Formula	Symmetry	Case	Method	Remark	Result	measured
YMn2Ge2	I4/mmm	-	r²SCAN	-	lowest optical phonon at the zone centre (negative if imaginary) 121.8 cm⁻¹	-
thallium(III) phosphate	I-4	-	SevenNet-0 (machine-learned potential)	doubtful: it relaxed to a cell whose proportions differ from the given one's by over 8%	shear modulus (Hill average) 7.79 GPa; Young's modulus (Hill average) 20.07 GPa; elastic constant C11 33.75 GPa; elastic constant C12 1.81 GPa; elastic constant C13 13.25 GPa; elastic constant C33 18.90 GPa	-
Li2H6PtO6	P-3	-1.5% biaxial strain in the (0001) plane	rVV10	-	volume 7.4 Å³/atom	-
Ta3Al2Si4	C2	-	PBEsol	-	phonon-limited resistivity at 300 K 12.6 μΩ cm	-
4H-SiC	P63mc	at 7.5 GPa	r²SCAN0	-	calculated band gap 4.15 eV	SiC (4H, P63mc) at ambient pressure: band gap 3.2 eV (300 K)
ZnGaAlS4	I-4	-	HSE06	-	volume 21.2 Å³/atom	-
B2PSb	R3m	-	PBEsol	-	lowest optical phonon at the zone centre (negative if imaginary) 145.9 cm⁻¹; mean lattice thermal conductivity at 300 K 157.1 W/(m K); lattice thermal conductivity across the c axis at 300 K 172.3 W/(m K); lattice thermal conductivity along the c axis at 300 K 126.8 W/(m K); mean lattice thermal conductivity at 300 K with a single isotope of each element 195.2 W/(m K)	-
Cd2HgZnSe3S	Pmm2	+1.2% isotropic strain within the (001) plane	PBEsol	-	energy relative to the unstrained cell 1.131 meV/atom; mean in-plane stress, positive in tension 0.579 GPa	-
alumina	Cmc2_1	+2% isotropic strain within the (001) plane	rigid-ion Morse (force field)	-	volume 12.3 Å³/atom	unstrained Al2O3 (R-3c): volume 8.48 Å³/atom (diffraction)
InHf4N4	I4/m	-	PBEsol	without LO-TO splitting	top optical phonon 553 cm-1	-
TlGaPAs	R3m	on the lattice of InGaPAs	PBEsol+D3(BJ)	-	density of states within about 0.2 eV of the Fermi level 0.033 states/eV per atom	-
SrTiBr6	R-3m	-	PBEsol	-	mean electronic relative permittivity 3.258; long-wavelength refractive index (mean over directions) 1.805	-